## hexagonal BN, +0.8% [11-20] uniaxial strain
GFN1-xTB (tight binding) results
lowest zone-center optical phonon frequency (negative if imaginary): 18.25 cm⁻¹

## InGa3Se4 (P3m1)
optB86b-vdW results
computed Eg^dir: 0.481 eV

## PbZrO2Se (P4/mmm, no. 123), same cell size and shape as BaZrO2Se
PBEsol results
mean NN distance: 2.413 Å
average of the 12 shortest interatomic distances from the Pb site: 3.273 Å

## SiSn (P63mc)
HSE06 results
computed Eg^dir: 0.754 eV

## Hf4PtSi3 (Pm), +4.5% biaxial strain in the (001) plane
PET-OMat-S (machine-learned potential) results
ΔE vs. the undeformed cell: 50.25 meV/atom
half-trace of the in-plane stress tensor (compression negative): 9.415 GPa

## Sr2CuCl4I2 (I4/mmm, no. 139), at p = 3 GPa
rVV10 results
D(E) averaged from about 0.2 eV below to about 0.2 eV above EF: 0.300 states/eV per atom

## V2OF5 (P32, no. 145)
PBE+U results
E_f: -3.1 eV atom⁻¹

## AuCrS2 (R3m, no. 160)
PBE results
largest atomic spin magnetic moment: 2.862 μB

## Sn2GeSi (C2/m, no. 12)
GFN1-xTB (tight binding) results
cell volume per atom: 28 Å³ per atom

## Li4MoFe3P4 (Amm2, no. 38)
PBE results
D(E) averaged from about 0.4 eV below to about 0.4 eV above EF: 0.494 states/eV per atom
spin polarisation in the vicinity of the Fermi level: -29.75 %
largest atomic spin magnetic moment: 1.380 μB

## Ta3NbP4 (P3m1, no. 156)
PBE results
computed band gap Eg: 0.0 eV

## Cs4HgP2 (R-3m, no. 166)
PET-OMAD-S (machine-learned potential) results
E_f: -0.4 eV atom⁻¹

## Au2SiP2 (Cmcm, no. 63)
r2SCAN+SOC results
D(E) averaged from about 0.2 eV below to about 0.2 eV above EF: 0.310 states/eV per atom

## MgLa2WO6 (R-3, no. 148)
LDA results
computed band gap Eg: 0.0 eV

## zinc-blende CdSe (F-43m, no. 216)
r2SCAN results
cell volume per atom: 29 Å³ per atom
experiment: CdSe (P63mc): volume = 28.05 Å³/atom (diffraction)

## WMo3S8 (Pmm2, no. 25), under biaxial strain of -2.4% in the (010) plane
GFN1-xTB (tight binding) results
remark: doubtful: it relaxed to a cell whose proportions differ from the given one's by over 8%
orientationally averaged effective hole mass (harmonic average): 1.050 m_e
ΔE vs. the undeformed cell: 13.21 meV/atom
half-trace of the in-plane stress tensor (compression negative): -5.230 GPa

## Al6PAs3Sb2 (Cm, no. 8), at p = 4 GPa
HSE06@PBE results
computed band gap Eg: 1.3 eV

## Hf4CP4 (I4/mmm)
PBE results
cell volume per atom: 24 Å³ per atom

## NbW2Mo (P4mm)
PET-OMat-S (machine-learned potential) results
Voigt–Reuss–Hill shear modulus: 101.7 GPa
polycrystalline Young's modulus (Hill): 269.0 GPa
single-crystal elastic constant C11: 423.6 GPa
single-crystal elastic constant C12: 169.9 GPa
single-crystal elastic constant C13: 165.0 GPa
single-crystal elastic constant C33: 420.3 GPa

## YScAlN3 (P3m1)
MACE-MPA-0 (machine-learned potential) results
lowest zone-center optical phonon frequency (negative if imaginary): 130.8 cm⁻¹

## Al2PAs (P-4m2)
PBEsol results
remark: without LO-TO splitting
maximum zone-center phonon frequency (no LO-TO splitting): 420 cm⁻¹

## CsFeNb2O7 (Pmc21, no. 26)
r2SCAN results
net magnetization: 0.0 Bohr magnetons per atom

## Pb5C4Ge (P3m1)
rev-vdW-DF2 results
E_f: 1.3 eV atom⁻¹

## Cd3HgTe4 (P-43m, no. 215), at p = 2 GPa
SevenNet-0 (machine-learned potential) results
cell volume per atom: 35 Å³ per atom

## rock-salt ScN (Fm-3m, no. 225)
LDA results
B0: 226 GPa
experiment: bulk modulus = 221 GPa (powder, synchrotron XRD in a diamond anvil cell to 53.9 GPa)

## GaS (R-3m)
PBEsol+D3 results
energy per atom referenced to the P63/mmc structure: 5.58 meV/atom

## Mg3CdZn2Se6 (P3m1, no. 156), shear strain of +1.12% between the [1-100] and [0001] directions
PBE results
mean NN distance: 2.546 Å
shortest center-to-vertex distance in the Se coordination polyhedron: 2.483 Å
largest Se–ligand distance in the first coordination shell: 2.671 Å

## hcp Ru
CHGNet 0.3.0 (machine-learned potential) results
cell volume per atom: 14 Å³ per atom
experiment: volume = 13.55 Å³/atom (diffraction)

## TiVCN (P4/mmm, no. 123), +2% [001] uniaxial strain
PBEsol results
average Poisson strain: -0.306 %

## rock-salt SnSb, +1% [111] uniaxial strain
PBE results
lattice parameter a: 6.186 Å
ρ: 6.749 g/cc
mean NN distance: 3.093 Å
shortest center-to-vertex distance in the Sn coordination polyhedron: 3.093 Å
largest Sn–ligand distance in the first coordination shell: 3.093 Å
experiment: unstrained SnSb (B1, Fm-3m): density = 6.94 g/cm³; unstrained SnSb (NaCl type, Fm-3m): a = 6.13 Å

## Ga2SeTe2, 2D sheet
PET-OMat-S (machine-learned potential) results
remark: without LO-TO splitting
maximum zone-center phonon frequency (no LO-TO splitting): 166 cm⁻¹

## SiO2 (C2/c, no. 15), -1.5% [001] uniaxial strain
PBE results
computed band gap Eg: 5.6 eV
experiment: unstrained SiO2 (amorphous, fused silica): band gap = 9.0 eV (298 K)